* Zn2GeSiN4 in Pc, +1% biaxial strain in the (100) plane: GGA-PBE average electron effective mass 0.24 m0
* CaCN2 in R-3m, #166, +1% (0001) biaxial strain, out-of-plane dimension fixed: r²SCAN direction-averaged hole mass mh (harmonic mean) 0.887 m0, E(ε) − E(0) 1.271 meV atom⁻¹, avg. in-plane stress (+ = tension) 1.348 GPa
* BaSrZr2O6 in Amm2, #38: revPBE average electron effective mass 0.54 m0
* Ni in Fm-3m, #225: EAM (force field) average volume per atom 10.9 Å³ per atom; vs lab value: volume 10.94 Å³/atom (diffraction)